With r²SCAN, we obtain for the (11-20) surface of YLuO3 (space group P3m1) (7.3 Å film) a nearest-neighbor distance averaged over all atoms of 2.146 angstrom, a film thickness (nucleus to nucleus) of 5.771 angstrom and a separation of the closest pair of atoms of 2.078 angstrom.

With HSE06@PBE, we obtain for an isolated sheet of MoSSe (space group Cm) (N = 2 layers) an ionisation energy of 5.44 eV.

With PET-OMAD-S (machine-learned potential), we obtain for LiCuCl2 (space group P3m1) an E_f of -1.13 eV atom⁻¹.

With LDA, we obtain for the (110) facet of L21 MnFe2Si (7.7 Å thick film) a surface energy γ of 2.86 J/m2.

Calculations on the (11-20) facet of PbSnSSe (space group R3m) (4.2 Å thick film) with PBEsol yield an electron affinity of 3.39 eV.

Calculations on a Cd-for-Sc substitution (next to 4 S and 2 Se) in a sheet of ordered Sc2S1.5Se1.5 (sublattice concentration 1/8) with MACE-MPA-0 (machine-learned potential) yield a substitution energy E_sub of 3.11 eV.

Calculations on the (100) facet of YNi2B2C (yttrium nickel borocarbide) (space group I4/mmm) (5.3 Å thick film) with LDA yield an average DOS within approximately ±0.2 eV of the Fermi level of 0.488 states/eV per atom.

Calculations on PdNiGeSi (space group P21/m) with PBE (remark: doubtful: it includes the strain energy of another functional's geometry) yield an E_f of -0.37 eV atom⁻¹.

With TPSS, we obtain for ordered Ta0.5Nb0.5C (space group Pm) (remark: doubtful: the cells may differ in a second way, such as a distortion that only some of them made, so their differences needn't come from the stated change) an average DOS within approximately ±0.4 eV of the Fermi level of 0.476 states/eV per atom.

Calculations on Ag4OS (space group P-43m) with PBEsol yield a lattice parameter a of 5.000 angstrom.

Calculations on a neutral Hf vacancy (site 1 of 2) in ordered Hf0.75Zr0.25O2 (space group P-4m2) (supercell size: 48 atoms) with PBE yield an avg. 1NN radial relaxation around the defect (+ outward, − inward) of 0.119 angstrom and a largest displacement of a host atom of 0.187 angstrom.

With PBE, we obtain for a Bi-for-Se substitution in a sheet of ordered AlTe0.5Se0.5 (sublattice concentration 1/12) a lattice parameter a of 3.980 angstrom, a thickness excluding van der Waals radii of 5.222 angstrom, an avg. dopant–NN distance (3 neighbors) of 2.748 angstrom and a relative variation of the area per atom of 1.580 %.

Calculations on the (100) surface of MnP (space group Pnma) (10.3 Å film) with PBEsol yield a WF of 4.90 eV.

With PBE, we obtain for a F-for-C substitution in HfWCN (space group P3m1) (sublattice concentration 1/9) an average DOS within approximately ±0.4 eV of the Fermi level of 0.336 states/eV per atom.

With HSE06@PBE, we obtain for the (100) surface of NaLaCd4P4 (space group P2/m) (14.0 Å film) an electron affinity of 2.95 eV.

Calculations on the (110) facet of LaPtGe (space group I41md) (4.5 Å thick film) with r2SCAN+SOC (remark: doubtful: it includes the strain energy of another functional's geometry) yield a surface energy γ of 1.10 J/m2.

With PBE+D3(BJ), we obtain for a Zn-for-Al substitution (site 3 of 4) in AgAl (space group P3m1) (25% Zn substitution) an average DOS within approximately ±0.4 eV of the Fermi level of 0.311 states/eV per atom.

With PET-OMAD-S (machine-learned potential), we obtain for the (11-20) facet of ordered Cd0.5Zn0.5S (space group R3m) (5.9 Å thick film) a surface energy γ of 0.45 J/m2.

With SevenNet-0+D3(BJ) (machine-learned potential), we obtain for a neutral Ga interstitial in ordered In0.5Ga0.5Se0.75Te0.25 (space group R3m) (vs. pure elements, 32 atoms/cell) an E_form of 0.41 eV.

With r²SCAN, we obtain for the (100) facet of SiC (carborundum) (space group Ama2) (8.6 Å thick film) (remark: doubtful: the gap is so narrow that the bands may be crossed or inverted) a calculated electronic band gap of 0.06 eV. When bulk SiC (6H, P63mc) is measured, the band gap is 3.02 eV.

With PBEsol, we obtain for an isolated sheet of CrCoS2Br2 (remark: doubtful: it includes the strain energy of another functional's geometry) an E_f of -0.63 eV atom⁻¹.

With r²SCAN, we obtain for the (010) facet of yellow-phase caesium lead iodide (7.1 Å thick film) (remark: doubtful: it includes the strain energy of another functional's geometry) a surface energy γ of 0.18 J/m2.

With HSE06@PBE, we obtain for a sheet of Mg2ZnCl6 (space group C2/m) (2 layers) an electron affinity of 2.66 eV.

With PBE+U, we obtain for wolframite-type nickel(II) tungstate a highest spin moment of any atom of 1.720 μ_B. Measurements on it find an ordered moment of 2.25 μB (for Ni, by neutron diffraction, on a single crystal).